Calculated properties

At the an estimate of Ce³⁺'s light (r²SCAN+U ΔSCF and a learned potential's force constants, scaled to measurement) level, Sr₂H₂Te (I4/mmm) shows an estimated photon energy of 5d → 4f emission from trivalent cerium of 1.99 eV.

At the an estimate of Ce³⁺'s light (PBEsol ΔSCF and a learned potential's force constants, scaled to measurement) level, Hf₃Sr₂O₈ (C2/m) shows an estimated photon energy of 5d → 4f emission from trivalent cerium of 3.40 eV.

According to an estimate of Ce³⁺'s light (r²SCAN+U ΔSCF and a learned potential's force constants, scaled to measurement), AlSr₃O₄F (I4/mcm) has an estimated photon energy of 5d → 4f emission from trivalent cerium of 3.20 eV.

At the an estimate of Ce³⁺'s light (PBEsol ΔSCF and a learned potential's force constants, scaled to measurement) level, ZnY₂S₄ (Pnma) shows an estimated photon energy of 5d → 4f emission from trivalent cerium of 2.44 eV.

According to an estimate of Ce³⁺'s light (PBEsol ΔSCF and a learned potential's force constants, scaled to measurement), NaGdO2 (I41/amd) has an estimated photon energy of 5d → 4f emission from trivalent cerium of 2.83 eV.

According to an estimate of Ce³⁺'s light (PBEsol ΔSCF and a learned potential's force constants, scaled to measurement), Gd₂SCl₄ (C2/c) has an estimated photon energy of 5d → 4f emission from trivalent cerium of 3.36 eV.

At the an estimate of Ce³⁺'s light (PBEsol ΔSCF and a learned potential's force constants, scaled to measurement) level, Ca₃PI₃ (I4₁32) shows an estimated photon energy of 5d → 4f emission from trivalent cerium of 2.41 eV.

At the an estimate of Ce³⁺'s light (PBEsol ΔSCF and a learned potential's force constants, scaled to measurement) level, Sr2AgO2Cl (R-3m) shows an estimated photon energy of 5d → 4f emission from trivalent cerium of 2.30 eV.

According to an estimate of Ce³⁺'s light (r²SCAN+U ΔSCF and a learned potential's force constants, scaled to measurement), zircon-type LuPO4 (I41/amd) has an estimated photon energy of 5d → 4f emission from trivalent cerium of 3.81 eV.

At the an estimate of Ce³⁺'s light (r²SCAN+U ΔSCF and a learned potential's force constants, scaled to measurement) level, GdNaCl₄ (P-1) shows an estimated photon energy of 5d → 4f emission from trivalent cerium of 3.58 eV.

According to an estimate of Ce³⁺'s light (r²SCAN+U ΔSCF and a learned potential's force constants, scaled to measurement), Sr₂KSi₄O₁₀F (P-1) has an estimated photon energy of 5d → 4f emission from trivalent cerium of 3.21 eV.

At the an estimate of Ce³⁺'s light (r²SCAN+U ΔSCF and a learned potential's force constants, scaled to measurement) level, LuLiCl₄ (P2/c) shows an estimated photon energy of 5d → 4f emission from trivalent cerium of 3.51 eV.

At the an estimate of Ce³⁺'s light (PBEsol ΔSCF and a learned potential's force constants, scaled to measurement) level, YNaSe₂ (Pmmn) shows an estimated photon energy of 5d → 4f emission from trivalent cerium of 2.43 eV.

At the an estimate of Ce³⁺'s light (r²SCAN+U ΔSCF and a learned potential's force constants, scaled to measurement) level, GdB₂O₄F (P2₁/c) shows an estimated photon energy of 5d → 4f emission from trivalent cerium of 3.37 eV.